According to DFT-PBE, orthorhombic SiGeO4 (Cmmm, orthorhombic) has a cell length a of 6.126 Å, a b lattice parameter of 6.201 Å and a cell parameter along the c axis of 2.801 Å. At the DFT-PBEsol level, a V_N× center (next to 1 Ga and 3 In) in hexagonal InGa2N3 (P63mc, hexagonal) (36-atom cell) shows an average outward displacement of the defect's nearest neighbors of -0.070 Å and a max. displacement of host atoms of 0.199 Å. At the DFT-PBEsol level, orthorhombic Au2Ag7In2Sn (Amm2, orthorhombic) shows a formation energy per atom of 0.0 eV atom⁻¹. At the PET-MAD-S 1.6 (machine-learned potential) level, tetragonal IrPdGe (P4/nmm, tetragonal) shows a lowest ω_opt(Γ) (< 0 if imaginary) of 50.70 cm-1. According to DFT-PBE, a V_Mg× center (site 2 of 2) in rhombohedral Mg3Zn2O5 (R-3m, rhombohedral) (40-atom cell) has an average outward displacement of the defect's nearest neighbors of 0.137 Å and a max. displacement of host atoms of 0.167 Å. At the DFT-PBE level, the hexagonal GaSn (10-10) surface (P63/mmc, hexagonal) (3.8 Å film) shows a surface energy γ of 0.5 J m-2. According to HSEsol, the trigonal CrPtTe2 (10-10) surface (P-3m1, trigonal) (10.9 Å film) (remark: doubtful: this k-mesh is coarse for a metal) has a work function Φ of 4.8 eV. At the MS2 level, tetragonal Ca2SnGe2 (P4/mbm, tetragonal) shows an electronic DOS in a window of about ±0.4 eV centered on the Fermi energy of 0.396 states/eV per atom. At the DFT-PBEsol level, the (001) surface of FeB-type TiSi (Pnma) (7.4 Å film) shows an electronic DOS in a window of about ±0.2 eV centered on the Fermi energy of 1.034 states/eV per atom. As measured, CuCrSe2 (R3m) has a volume of 18.89 Å³/atom (diffraction). According to SevenNet-l3i5 (machine-learned potential), rhombohedral CuCrSe2 (copper chromium diselenide) (R3m, rhombohedral) has an average volume per atom of 19 A^3/atom. According to DFT-PBEsol, the monoclinic NiCu (100) surface (C2/m, monoclinic) (8.1 Å film) has a work function Φ of 5.2 eV. According to DFT-PBE, In2AlAs3 (P3m1) has a cell length a of 4.259 Å, a cell parameter along the c axis of 10.44 Å, a density of 4.873 g/cc, a mean nearest-neighbor separation of 2.571 Å and a minimum atomic pair distance r_min of 2.475 Å.